Ta5MoSi2 (P-4m2) / PET-OMat-S (machine-learned potential) / E_form -0.30 eV per atom
HgScAu (P63/mmc) / WC (remark: doubtful: it includes the strain energy of another functional's geometry) / relative total energy (P-62m phase taken as zero) -32.55 meV per atom
Ti2Ni2In (P4/mbm) / r2SCAN / computed band gap 0.00 eV
Sc6PBi5 (C2/m) / PET-MAD-S 1.6 (machine-learned potential) / modulus of rigidity (Hill average) 33.06 GPa / Hill-averaged Young's modulus 84.75 GPa / VRH Poisson's ratio 0.282 / longitudinal wave velocity of the polycrystalline aggregate 3.878 km/s / polycrystalline shear wave velocity 2.137 km/s / elastic Debye temperature θ_D 240.2 K
C12H12N2Te2 (P-1), at 6 GPa / rVV10 (remark: doubtful: the cell isn't fully relaxed) / average volume per atom 9.1 Å³ per atom; vs experiment: C12H12N2Te2 (P-1) at ambient pressure: volume = 11.63 Å³/atom (93 K, diffraction)
CrInF6 (R-3) / RS-DDH / largest local magnetic moment (spin contribution) 2.859 μ_B
YIn2AlN4 (I4/mmm) / MACE-MPA-0 (machine-learned potential) / E_form -0.51 eV per atom
ScTa2Ga4 (I4/mmm) / r2SCAN+D3(BJ)-ATM / density of states N(E) averaged over approximately E_F ± 0.2 eV 0.349 states/eV per atom
WCo2 (Fd-3m) / PBEsol / density of states N(E) averaged over approximately E_F ± 0.2 eV 1.623 states/eV per atom / spin polarization ratio near the Fermi energy -8.02 % / modulus of rigidity (Hill average) 162.6 GPa / Hill-averaged Young's modulus 417.1 GPa / elastic modulus C11 498.6 GPa / elastic modulus C12 229.7 GPa
Pd3Sn (P63/mmc), on the lattice of Ag3Sn / r2SCAN / density of states N(E) averaged over approximately E_F ± 0.2 eV 0.410 states/eV per atom
ordered In0.25Al0.75Sb0.75As0.25 (P3m1), +2% biaxial strain in the (11-20) plane, other dimensions held / MS-B86bl / energy relative to the unstrained structure 8.638 meV per atom / average of the two in-plane principal stresses (tension taken as positive) 2.294 GPa
ordered GaP0.2As0.8 (Imm2), +3% biaxial strain in the (001) plane / HSE06@PBE / computed band gap 0.98 eV; vs experiment: unstrained GaP0.2As0.8 (alloy, F-43m): band gap = 1.62 eV (300 K)
ordered Hf0.5Ti0.5MoO5 (P-1), +1.6% uniaxial strain along [001] / RS-DDH / computed band gap 4.36 eV
ordered HfSe0.75Te1.25, atomically thin sheet / PBEsol / work function Φ 4.77 eV
C4H3BrN2 (P21/c), at 3 GPa / DD-r2SCANH / computed band gap 5.41 eV
Sc9Al3O2 (P-3m1), -1.2% uniaxial strain along [11-20] / r2SCAN / average volume per atom 18.2 Å³ per atom
SrP6 (Fddd) / PBEsol+D3(BJ) / E_form -0.23 eV per atom
brownmillerite Sr2In2O5 (Ima2), +0.8% biaxial strain in the (100) plane / PBE0 / computed minimum direct band gap 3.025 eV
ordered Mg0.5Cd0.5Te (P4/mmm) / HISS / elastic modulus C13 34.71 GPa / elastic modulus C33 94.96 GPa / elastic modulus C44 29.34 GPa / VRH Poisson's ratio 0.270 / longitudinal wave velocity of the polycrystalline aggregate 3.953 km/s / polycrystalline shear wave velocity 2.220 km/s
UPt2Sn (P63/mmc) / BEEF-vdW (remark: doubtful) / average volume per atom 23.0 Å³ per atom
SrTa2O6 (C2/m) / HSE06 / CBM effective mass 1.10 mₑ
Pb2RuTaO6 (P4/mmm) / HSEsol / computed band gap 0.00 eV
CaFeSb2 (P4/nmm), at 3 GPa / LDA / density of states N(E) averaged over approximately E_F ± 0.2 eV 0.714 states/eV per atom / largest local magnetic moment (spin contribution) 1.027 μ_B / MCA energy density (+ easy axis, − easy plane) -0.288 MJ/m³ / m_L (most magnetic element) 0.080 μ_B
Ta2Ni2Zn3 (C2/m) / r2SCAN / average volume per atom 13.9 Å³ per atom